DFT results

PET-OMat-S (machine-learned potential) gives Cr1 Mo3 N4 in P-6m2, No. 187 (P3m1 order with 6% unlike pairs) an aggregate shear-wave velocity V_S of 4.824 km s⁻¹ and a Debye temperature Θ_D from the average sound velocity of 747.4 K.

DFT-PBEsol predicts that Ge1 O8 Si2 Zr1 in P-1, No. 2 has an aggregate shear-wave velocity V_S of 5.184 km s⁻¹ and a Debye temperature Θ_D from the average sound velocity of 814.7 K.

DFT-PBEsol gives Ag3 Se2 Ta1 Te2 in Cmm2, No. 35 an aggregate shear-wave velocity V_S of 1.364 km s⁻¹ and a Debye temperature Θ_D from the average sound velocity of 146.2 K.

r2SCAN+rVV10 gives As4 Ga1 In3 in Pmm2, No. 25 an aggregate shear-wave velocity V_S of 2.405 km s⁻¹ and a Debye temperature Θ_D from the average sound velocity of 267.1 K.

Experiment gives Ge (Fd-3m) a transverse speed of sound of 3.207 km/s (cubic, 0 K) and a Debye temperature of 374 K. PET-MAD-S 1.6 (machine-learned potential) gives diamond-cubic Ge in Fd-3m an aggregate shear-wave velocity V_S of 2.617 km s⁻¹ and a Debye temperature Θ_D from the average sound velocity of 304.2 K.

DFT-PBEsol gives post-perovskite sodium magnesium fluoride (started as Cmc21) an aggregate shear-wave velocity V_S of 3.269 km s⁻¹ and a Debye temperature Θ_D from the average sound velocity of 486.0 K.

PET-OMat-S+D3(BJ) (machine-learned potential) gives In1 N3 Sc1 Y1 in Cmmm, No. 65 an aggregate shear-wave velocity V_S of 4.220 km s⁻¹ and a Debye temperature Θ_D from the average sound velocity of 593.8 K.

DFT-PBE predicts that Ga7P5As2 in R3m has an aggregate shear-wave velocity V_S of 3.324 km s⁻¹ and a Debye temperature Θ_D from the average sound velocity of 393.2 K.

PET-OMat-S (machine-learned potential) predicts that MnNi2Sb in P42/mmc (remark: not the ground state) has an aggregate shear-wave velocity V_S of 1.887 km s⁻¹ and a Debye temperature Θ_D from the average sound velocity of 261.0 K.

DFT (LDA) gives WNb3 in P2/m an aggregate shear-wave velocity V_S of 1.992 km s⁻¹ and a Debye temperature Θ_D from the average sound velocity of 263.0 K.

When LiBr (Fm-3m) is measured, the Debye temperature is 340 K. When LiBr (NaCl structure, Fm-3m) is measured, the transverse speed of sound is 2.072 km/s (polycrystal, derived from elastic constants and density, VRH average). DFT (r2SCAN) predicts that LiBr (lithium bromide) in P63/mmc, No. 194 has an aggregate shear-wave velocity V_S of 2.201 km s⁻¹ and a Debye temperature Θ_D from the average sound velocity of 265.0 K.

DFT-PBE predicts that Al1 Ga1 P1 Sb1 in Pmm2, No. 25 has an aggregate shear-wave velocity V_S of 2.980 km s⁻¹ and a Debye temperature Θ_D from the average sound velocity of 335.8 K.

DFT (LDA) predicts that HfS2 in Pa-3 has an aggregate shear-wave velocity V_S of 2.441 km s⁻¹ and a Debye temperature Θ_D from the average sound velocity of 303.4 K.

MACE-MPA-0 (machine-learned potential) gives Hf1 Nb3 O8 in Imm2, No. 44 an aggregate shear-wave velocity V_S of 3.438 km s⁻¹ and a Debye temperature Θ_D from the average sound velocity of 495.9 K.

DFT (r2SCAN) gives InGaAl2Sb4 in P-4m2 an aggregate shear-wave velocity V_S of 2.468 km s⁻¹ and a Debye temperature Θ_D from the average sound velocity of 260.9 K.

GFN1-xTB (tight binding) predicts that CSi9 in I-4 has an aggregate shear-wave velocity V_S of 4.891 km s⁻¹ and a Debye temperature Θ_D from the average sound velocity of 604.9 K.

GFN1-xTB (tight binding) predicts that Pt2 S8 Sn1 Zr1 in C2/m, No. 12 has an aggregate shear-wave velocity V_S of 1.612 km s⁻¹ and a Debye temperature Θ_D from the average sound velocity of 198.6 K.

In the lab, AlN (P63mc) shows a transverse speed of sound of 6.27 km/s (ceramic, hot pressed, 1% porosity). In the lab, AlN (wurtzite, P63mc) shows a Debye temperature of 950 K (0 K, calorimetric). DFT (r2SCAN) gives layered hexagonal aluminum nitride in P63/mmc, No. 194 (started as P63/mmc) an aggregate shear-wave velocity V_S of 6.181 km s⁻¹ and a Debye temperature Θ_D from the average sound velocity of 955.8 K.

DFT-PBEsol predicts that Al3 As2 P1 in P3m1, No. 156 has an aggregate shear-wave velocity V_S of 3.555 km s⁻¹ and a Debye temperature Θ_D from the average sound velocity of 419.9 K.

DFT-PBE gives Ge1 Hf1 N8 Si4 in Pm, No. 6 an aggregate shear-wave velocity V_S of 3.603 km s⁻¹ and a Debye temperature Θ_D from the average sound velocity of 527.5 K.

Measurements on PbS (Fm-3m) find a Debye temperature of 227 K (200 K, calorimetric). Measurements on PbS (NaCl type, Fm-3m) find a transverse speed of sound of 1910 m/s. DFT (r2SCAN) gives PbS in P63/mmc an aggregate shear-wave velocity V_S of 1.955 km s⁻¹ and a Debye temperature Θ_D from the average sound velocity of 217.1 K.

DFT (r2SCAN) gives As1 In5 N1 P3 in Imm2, No. 44 an aggregate shear-wave velocity V_S of 2.563 km s⁻¹ and a Debye temperature Θ_D from the average sound velocity of 296.1 K.

DFT-PBEsol gives Ge1 O8 Si1 Sn2 in Pm, No. 6 an aggregate shear-wave velocity V_S of 4.242 km s⁻¹ and a Debye temperature Θ_D from the average sound velocity of 645.3 K.

Experimentally, GaN (P63mc) has a transverse speed of sound of 4.444 km/s (single crystal, average of measured single-crystal elastic constants). Experimentally, GaN (wurtzite, P63mc) has a Debye temperature of 600 K. DFT (LDA) predicts that GaN (gallium nitride) in P63/mmc, No. 194 has an aggregate shear-wave velocity V_S of 3.861 km s⁻¹ and a Debye temperature Θ_D from the average sound velocity of 575.2 K.